Computed values

Formula & Space group & System & Functional & Result & experimental value \\
\hline
MgGeSbAsO8 & Cm & - & HSE06 & ω_max(Γ) of the simulation cell 948.2 cm^-1; ΔH_mix relative to MgGeSb2O8 (C2/m) and MgGeAs2O8 (C2/m) 17.56 meV per atom & - \\
In2GaSbAs2 & I-4m2 & - & r2SCAN & lowest optical-branch frequency at the BZ center (negative for an imaginary mode) 42.95 cm^-1; average lattice thermal conductivity at 300 K 10.00 W m-1 K-1; κ_L perpendicular to c at 300 K 11.03 W m-1 K-1; c-axis lattice thermal conductivity at 300 K 7.938 W m-1 K-1; average lattice thermal conductivity of the isotopically pure crystal at 300 K 10.05 W m-1 K-1 & - \\
Ga2GeTe & I-42d & - & r2SCAN & lowest optical-branch frequency at the BZ center (negative for an imaginary mode) 61.27 cm^-1 & - \\
ordered Ga0.75Al0.25Sb & Amm2 & - & SOGGA & theoretical direct band gap 0.261 eV & - \\
ordered Sn0.2Si0.3Ge0.5 & R3m & - & GFN1-xTB (tight binding) & VRH shear modulus G 30.49 GPa; aggregate Young's modulus Y (VRH) 79.59 GPa; elastic modulus C11 112.5 GPa; elastic modulus C12 47.00 GPa; elastic modulus C13 41.91 GPa; elastic modulus C33 126.6 GPa & - \\
CsRbAl2S4 & C2 & -1% uniaxial strain along [010] & MACE-MPA-0 (machine-learned potential) & volume per atom 31 Å^3/atom & - \\
Al5P4Sb & Imm2 & - & PET-OMAD-S (machine-learned potential) & formation energy -0.5 eV/atom & - \\
YLaPdCu & F-43m & - & SevenNet-0 (machine-learned potential) & VRH shear modulus G 11.36 GPa; aggregate Young's modulus Y (VRH) 32.29 GPa; elastic modulus C11 87.24 GPa; elastic modulus C12 58.38 GPa; elastic modulus C44 9.68 GPa; Poisson's ratio (Voigt–Reuss–Hill average) 0.421 & - \\
LiI & P-3m1 & +0.5% uniaxial strain along [1-100] & HSE06+D3 & lowest optical-branch frequency at the BZ center (negative for an imaginary mode) 44.48 cm^-1 & - \\
ordered Hg0.4Zn0.6S0.8Se0.2 & Imm2 & on the lattice of Cd2Zn3S4Se & DD-RSH-CAM & theoretical band-gap energy 1.8 eV & - \\
Y2O2Te & I4/mmm & at 2.5 GPa & HSE06 & volume per atom 19 Å^3/atom & - \\
ordered Ga0.25Al0.75N & R3m & - & evGW0@PBEsol & theoretical direct band gap 4.741 eV & Ga0.25Al0.75N (alloy, wurtzite, P63mc): band gap = 5.25 eV (film, 300 K, deep-UV photoluminescence) \\